formula; space group; system; functional; volume [Å³/atom]; measured
Rb2CuAuCl2Br4; I4/mmm; at 0.5 GPa; HSE06 hybrid DFT; 31; -
Pb₂LiCuS₂F₂; P4̄m2; -1.2% biaxial strain in the (001) plane; DFT (PBEsol); 17; -
MoNi₇; P6̄m2; -; EAM (force field); 12; -
GaSbO₄; C2/m; -; DFT (PBEsol); 13; -
Ga₂B₂As₃Sb; P3m1; -2% biaxial strain in the (10-10) plane; DFT (PBEsol); 19; -
CeIr₃B; Pm3̄m; -2.4% biaxial strain in the (001) plane; MACE-MPA-0 (machine-learned potential); 15; -
CdHg₃Zn₃Te₇; R3m; +2.4% biaxial strain in the (0001) plane; SevenNet-l3i5 (machine-learned potential); 35; -
Pd2AuTe6; P-31c; -; SevenNet-l3i5 (machine-learned potential); 26; -
FeCo₃Ni₄; Immm; -; MACE-MPA-0 (machine-learned potential); 11; -
AuAlTe₂; I4̄2d; -; DFT (PBEsol); 29; -
Zr₁₂Al₅InN₆; P6̄2m; -; PET-OMat-S (machine-learned potential); 17; -
Ge₂S₃H₂; R3̄; -; rev-vdW-DF2; 21; -
HRhS₂; Pmn2₁; -1.6% biaxial strain in the (010) plane; r2SCAN+D3(BJ); 15; -
MgGa2Te4; I422; at 6 GPa; r2SCAN meta-GGA; 26; -
Y₅PAs₄; Immm; -; r2SCAN meta-GGA; 24; -
Pb₂CdSnS₄; R3̄m; -; r2SCAN meta-GGA; 24; -
Sr2UCoO6; Fm-3m; -; r2SCAN meta-GGA; 14; -
NiPd₃Au₃Al; C2; -; DFT (PBEsol); 15; -
Fe₅CoGa₂; Pbam; -1% uniaxial strain along [100]; DFT (PBEsol); 12; -
Ag3TlGa2Se6; I-4; -; HSEsol; 25; -
AgGeBi2Te4; P2/m; at 2 GPa; r2SCAN meta-GGA; 29; -
Ga₄AlAs₂Sb₃; Imm2; +2% biaxial strain in the (100) plane; DFT (PBEsol); 27; -
AgSb₂F₁₂; P1̄; +1.6% biaxial strain in the (001) plane; rVV10; 15; unstrained AgSb2F12 (P-1): volume = 14.65 Å³/atom (diffraction)
Ni₂Ag₆In; Immm; -; r2SCAN meta-GGA; 16; -
Ti₂Co₃Al₃; P4mm; -; DFT (PBEsol); 13; -
post-perovskite Al₂O₃; -; at 6 GPa; r2SCAN meta-GGA; 8; Al2O3 (R-3c) at ambient pressure: volume = 8.47 Å³/atom (diffraction)
TiRuAl₅; P4/mmm; -2% biaxial strain in the (001) plane; DFT (PBEsol); 16; -
K₂PbCl₄; C2/m; +0.8% biaxial strain in the (001) plane; DFT (PBEsol); 31; -
CoOBr; Pmmn; -; BEEF-vdW; 17; -
Ta₆VRu; I4/mmm; -; PET-MAD-S 1.6 (machine-learned potential); 17; -
Pd₂ScTe₃; P3̄m1; -; HSE06 hybrid DFT; 24; -
KAuTeSe2; C2/c; -; PBEsol+D3; 27; -